We ran r2SCAN on YFeNi4 [Cmmm] and found that its total magnetic moment per atom is 0.7 μB/atom. In experiments on YFeNi4 (alloy, P6/mmm), the saturation moment per atom is 0.6667 μB (4 K, magnetometry up to 21 kOe).
When calcium aluminum chromium oxide (CaAlCrO4) [Pnma, no. 62] is calculated with r2SCAN, the calculated band-gap energy is 3.1 eV.